the titanium iron tin carbide Ti4Fe8Sn3C (space group Pm-3m) was studied in LDA, where its elastic-constant Debye temperature TD equals 467.2 K.
Within PBE, ordered PbSi1.5Ge2.5 (space group I-4m2) (remark: doubtful: it includes the strain energy of another functional's geometry) is found to have a heat of formation of 0.2 eV per atom.
Within PBE, CoAsP (space group P2_1) is found to have a mean atomic volume of 14 Å3/atom.
Within PET-OMAD-S+D3(BJ) (machine-learned potential), As substituting for S in Cd2SSe (space group R-3m) (1 in 7) is found to have a substitutional energy of 2.0 eV.
Within PBE+D3(BJ), Hf2Ti2N4Br3Cl (space group Pm) (remark: doubtful) is found to have a reciprocal of the direction-averaged inverse hole effective mass of 0.458 m₀.
Within MACE-MPA-0 (machine-learned potential), the cerium nickel silicide Ce2NiSi3 (space group P-6m2) is found to have a mean atomic volume of 19 Å3/atom.
The (010) surface of In2AlP3 (space group Cc) (3.5 Å film) was studied in LDA, where its electron affinity (EA) equals 3.6 eV.
The (010) face of rubidium aluminum oxide RbAlO2 (space group Pna2_1) (8.0 Å slab) was studied in HSE06@PBE, where its theoretical minimum direct energy gap equals 4.343 eV.
Within PBE, the rubidium nickel telluride Rb2NiTe2 (space group Immm) is found to have a cell length a of 3.910 angstrom, a b lattice parameter of 8.181 angstrom, a c of 10.91 angstrom, a D_calc of 4.614 g/cc, a nearest-neighbor distance averaged over all atoms of 3.014 angstrom and a separation of the closest pair of atoms of 2.563 angstrom.
the barium manganese oxide Ba3Mn2O8 (space group R-3m) was studied in PBE, where its theoretical electronic gap between occupied and empty levels equals 1.194 eV.
Within PBE, Ba substituting for La in tetragonal LaC2 (space group I4/mmm) (1 in 8) is found to have a density of electronic states g(E) within roughly 0.4 eV on either side of the Fermi level of 0.311 states/eV per atom.
Within PBEsol, Ti2Co3Al3 (space group R3m) is found to have a cell length a of 2.753 angstrom, a c of 50.66 angstrom, a D_calc of 5.297 g/cc, a nearest-neighbor distance averaged over all atoms of 2.568 angstrom and a separation of the closest pair of atoms of 2.421 angstrom.
Within PBEsol, InBPAs (space group P3m1) is found to have a heat of formation of 0.1 eV per atom.
Within SCAN, LaBiScAlO6 (space group I-4) (remark: doubtful: it includes the strain energy of another functional's geometry) is found to have a mixing energy relative to La2ScAlO6 and Bi2ScAlO6 in the I4/m structure of -2.394 meV atom⁻¹.
Bi2InSbS2Te4 (space group Pm) was studied in HSE06@PBE, where its theoretical band gap equals 0.7 eV.
Within PBE, the (101) face of Pt-Au compound PtAu (space group P4/mmm) (3.7 Å slab) is found to have a density of electronic states g(E) within roughly 0.2 eV on either side of the Fermi level of 1.448 states/eV per atom.
When NaF (Fm-3m) is measured, a = 4.62 Å (298 K). Within PBEsol, rock-salt NaF (space group Fm-3m) is found to have a cell length a of 4.633 angstrom.
In the lab, SiO2 (quartz, P3121) shows a mean surface energy of 0.78 J/m² (powder). Within PBEsol, the (0001) face of alpha-quartz SiO2 (9.1 Å slab) is found to have a surface energy per unit area of 2.4 J/m^2.
Within LDA, CeIr2Si2 (space group P4/nmm) is found to have a density of electronic states g(E) within roughly 0.4 eV on either side of the Fermi level of 1.154 states/eV per atom, a DOS spin polarization near EF of 10.65 % and a maximum local spin moment of 0.154 μB.
Within PBE, the (010) face of ordered Zr1.5Ti0.5N (space group Amm2) (15.4 Å slab) is found to have a work function Φ of 3.4 eV.
Sb substituting for Ti in TiSiC2 (space group P63mc) (25% Sb) was studied in r2SCAN (remark: doubtful: the moment doesn't fit the electron count, so bands are partly filled on this k-mesh), where its net magnetic moment of the simulation cell (spin only) equals 0.778 μB and its maximum local spin moment equals 0.188 μB.
Within LDA, the (10-10) surface of HgS (space group P63mc) (10.8 Å film) (remark: doubtful: it includes the strain energy of another functional's geometry) is found to have a surface energy per unit area of 0.6 J/m^2.
In the lab, CdS (phase not stated) shows a density of 4.82 g/cm³ (single crystal, hexagonal, class 6mm). CdS (space group P63/mmc) was studied in r2SCAN, where its cell length a equals 3.845 angstrom, its c equals 6.453 angstrom, its D_calc equals 5.807 g/cc, its nearest-neighbor distance averaged over all atoms equals 2.744 angstrom and its separation of the closest pair of atoms equals 2.744 angstrom.
Sb substituting for S in sulvanite-type Cu3TaS4 (space group P-43m) (1 in 16) was studied in PET-OMat-S (machine-learned potential), where its substitutional energy equals 2.2 eV.
The (010) face of vanadium niobium sulfide VNbS4 (space group Cmmm) (12.4 Å slab) was studied in vdW-DF-cx, where its work function Φ equals 5.3 eV.
A vanadium substitutional on Nb (site 1 of 2) in niobium antimonide Nb3Sb (space group P4_2/mmc) (-2.4% biaxial strain in the (001) plane, 1/24 doping) was studied in LDA, where its density of electronic states g(E) within roughly 0.4 eV on either side of the Fermi level equals 0.570 states/eV per atom.
Within PBE, the (010) surface of Mg2CdO3 (space group Immm) (9.0 Å film) is found to have a surface energy per unit area of 0.6 J/m^2.
A (100) film of Ga2Al2P3Cl3 (roughly 10 angstroms thick, using the ordered phase's crystallographic axes) was studied in LAK, where its theoretical band gap equals 1.9 eV.
The (100) surface of RuNi3 (space group Pmmn) (6.2 Å film) was studied in optB88-vdW, where its work function Φ equals 5.2 eV.
A sheet of Cr2Si2TeS5 was studied in rSCAN (remark: not the ground state; doubtful: the k-points may have missed a band edge, or a crossing of bands), where its theoretical band gap equals 1.4 eV.
The (0001) surface of InGaO3 (space group R-3) (4.7 Å film) was studied in PBE+D3 (remark: doubtful: it includes the strain energy of another functional's geometry), where its surface energy per unit area equals 1.5 J/m^2.
Va_S^{0} (site 2 of 2) in Cd3S2Se (space group P31m) (36-atom supercell, elemental reference states) was studied in PET-OMat-S (machine-learned potential), where its defect formation enthalpy ΔHf equals 2.5 eV.